Computed values

Compound & Space group & Case & Functional & Remark & Result & expt. \\
\hline
HfZrCS & R3m & - & SevenNet-0 (machine-learned potential) & - & shear modulus (Hill average) 72.28 GPa; Young's modulus (Hill average) 188.7 GPa; elastic constant C11 246.1 GPa; elastic constant C12 96.73 GPa; elastic constant C13 117.3 GPa; elastic constant C33 315.3 GPa & - \\
Pd2CuGa & P4/mmm, tetragonal & - & PET-OMat-S (machine-learned potential) & - & bulk modulus 148 GPa & - \\
TiZrSnC & P6_3mc, hexagonal & on the lattice of ScZrSnC & r²SCAN & - & mean distance to the nearest neighbour 2.469 Å; mean distance from the Ti site to its 3 nearest neighbours 2.218 Å & - \\
CdGa4P4Se & R3m, rhombohedral & - & PET-OMat-S+D3(BJ) (machine-learned potential) & without LO-TO splitting & highest zone-center phonon frequency 371 cm⁻¹ & - \\
C15 NbCr2 & Fd-3m, cubic & - & HSE & - & volume 13.5 Å³ per atom & volume 14.13 Å³/atom (diffraction) \\
TiRhP & P-62m, hexagonal & - & GGA-PBEsol & - & bulk modulus 225 GPa & - \\
InSiS3 & P-31m, trigonal & +1% biaxial strain in the (0001) plane & r2SCAN+D3(BJ) & - & energy relative to the unstrained cell 2.205 meV/atom; mean in-plane stress, positive in tension 1.597 GPa & - \\
ordered In0.75Ga0.25Se0.5S0.5 & R3m, rhombohedral & - & HSE06+D3(BJ) & - & volume 25.5 Å³ per atom & - \\
ordered In0.2Ga0.2Al0.6P & Imm2, orthorhombic & +1% biaxial strain in the (001) plane & optB88-vdW & - & theoretical smallest direct gap 1.629 eV & - \\
ordered In0.25Al0.75P0.5Sb0.5 & P3m1, trigonal & - & WC & doubtful: the gap is so narrow that the bands may be inverted & mean electron effective mass 0.21 electron masses & - \\
ordered AlAs0.25Sb0.75 & P3m1, trigonal & - & DFT-LDA & without LO-TO splitting & highest zone-center phonon frequency 360 cm⁻¹ & - \\
2H-NbSe2 & - & - & SCAN & doubtful: it includes the strain energy of another functional's geometry & formation energy -0.93 eV per atom & - \\
ordered Cd0.75Hg0.25S0.5Se0.5 & R3m, rhombohedral & - & r²SCAN & - & volume 27.2 Å³ per atom & - \\
ordered Mg0.5Hg0.5O & C2/c, monoclinic & - & r²SCAN & - & volume 13.0 Å³ per atom & - \\
GaAl4As5 & Imm2 & - & N12 & - & theoretical smallest direct gap 1.549 eV & - \\
Hf5C & R-3m, rhombohedral & - & rVV10 & without LO-TO splitting & highest zone-center phonon frequency 577 cm⁻¹ & - \\